compound & space group & case & method & remark & result & lab value \\
\hline
CaHgPH & R$\bar{3}$m & - & HSE06 & doubtful & m$_{e}$* 0.22 m₀ & - \\
Pd$_{2}$Pt$_{2}$Al & I4/mmm & - & EAM (force field) & doubtful: it relaxed to a cell whose proportions differ from the given one's by over 8% & average volume per atom 15.2 Å^3/atom & - \\
LuSbO4 & I41/amd & - & PET-MAD-S 1.6+D3(BJ) (machine-learned potential) & - & shear modulus (VRH average) 53.28 GPa; VRH-averaged elastic modulus E 141.9 GPa; elastic stiffness coefficient c$_{11}$ 240.6 GPa; elastic stiffness coefficient c$_{12}$ 60.88 GPa; elastic stiffness coefficient c$_{13}$ 92.65 GPa; elastic stiffness coefficient c$_{33}$ 305.7 GPa & - \\
YCu & Cmcm & - & MACE-MPA-0 (machine-learned potential) & - & bulk modulus B 61 GPa & YCu (Pm-3m): bulk modulus = 70.1 GPa (single crystal, from measured single-crystal elastic constants) \\
BaBiPS$_{4}$ & C2/m & on the lattice of BaBiBS4 & TM & - & DOS near E$_{F}$ (about ±0.4 eV) 0.201 states/eV per atom & - \\
ReMoP$_{2}$ & P6$_{3}$/mmc & - & PBEsol & - & formation energy from the elements -0.48 eV/atom & - \\
LiIn$_{3}$As$_{2}$S$_{2}$ & P$\bar{4}$m2 & - & PBEsol & - & formation energy from the elements -0.55 eV/atom & - \\
ordered Hg$_{0.2}$Zn$_{0.8}$S$_{0.6}$Se$_{0.4}$ & I$\bar{4}$m2 & - & PBEsol & - & reciprocal of the direction-averaged inverse hole effective mass 0.262 m₀; shear modulus (VRH average) 27.32 GPa; VRH-averaged elastic modulus E 72.46 GPa; elastic stiffness coefficient c$_{11}$ 113.2 GPa; elastic stiffness coefficient c$_{12}$ 35.56 GPa & - \\
Ag2CdSnTe4 & I-42m & - & SCAN & - & calculated bandgap 0.00 eV & - \\
KBaP & F-43m & -2.4% biaxial strain in the (110) plane & DD-r²SCANH & - & calculated direct band gap 2.284 eV & - \\
C$_{12}$H$_{12}$N$_{2}$Te$_{2}$ & P$\bar{1}$ & +2.4% uniaxial strain along [001], other dimensions held & r²SCAN+D3(BJ) & - & average nearest-neighbor distance 1.218 Å; shortest H nearest-neighbour distance 1.082 Å; maximum first-shell bond length around hydrogen 1.095 Å & - \\
Sr2OsBiO6 & R-3 & - & MACE-MPA-0 (machine-learned potential) & - & lowest zone-centre optic mode frequency (negative when imaginary) 78.64 cm⁻¹ & - \\